Computed values

When a (0001) thin film of CaMg2Sb2 (approximately 8 Å thick, with Pb on the outermost Mg sites) is calculated with DFT (r2SCAN), the ionization potential is 3.22 eV. When a (11-20) thin film of In2SbBi (roughly 7 Å in thickness, a {110} face of the cubic parent, outermost bismuth substituted with phosphorus) is calculated with hybrid DFT (HSE06), the ionization potential is 5.08 eV. We ran DFT (PBE) on ordered InP0.5As0.5 (11-20) [No. 156] (8.4 Å thick film) and found that its ionization potential is 5.17 eV. We ran DFT (r2SCAN) on the (111) surface of diamond cubic Si [Fd-3m] (9.5 Å film, hydrogen-capped) and found that its ionization potential is 4.99 eV. When LaYV2O8 (100) [No. 119] (7.3 Å thick film) is calculated with DFT (PBEsol), the ionization potential is 7.18 eV. We ran DFT (LDA) on a two-dimensional crystal of GeCrTe3 [No. 148] (1L) and found that its ionization potential is 5.01 eV. Experiment gives In2O3 (Ia-3) an ionisation energy of 8.15 eV. When corundum-type indium oxide (0001) (4.8 Å thick film) is calculated with DFT (PBE), the ionization potential is 5.55 eV. We ran PBE+D3(BJ) on a two-dimensional crystal of WMo2S6 [No. 8] (1L) and found that its ionization potential is 5.85 eV. As measured, Sb2Se3 (orthorhombic, Pbnm setting, Pnma) has an ionisation energy of 5.13 eV ((100) face, XPS valence band edge and secondary electron cut-off). We ran DFT (LDA) on a two-dimensional crystal of rhombohedral antimony selenide [No. 166] (layer count 2) and found that its ionization potential is 5.30 eV. When Pb3S2Se (110) [No. 139] (6.1 Å thick film) is calculated with DFT (PBE), the ionization potential is 4.45 eV. We ran HSEsol on β-beryllium oxide (001) (6.7 Å thick film) and found that its ionization potential is 8.20 eV. When the (110) surface of SiCO4 [C2221] (13.3 Å film) is calculated with PBE0@PBE, the ionization potential is 10.44 eV.